DFT results

At the PET-OMAD-S (machine-learned potential) level, alpha-quartz SiO2 [P3221] (-2% biaxial strain in the (0001) plane) shows a mean atomic volume of 12.4 A^3/atom. Experiment gives unstrained SiO2 (P3221) a volume of 12.58 Å³/atom (298 K, diffraction). At the HSE06 level, MgCdPd₃Si [R3m, no. 160] (uniaxial [11̄00] strain of +1.6%) shows a mean atomic volume of 16.3 A^3/atom.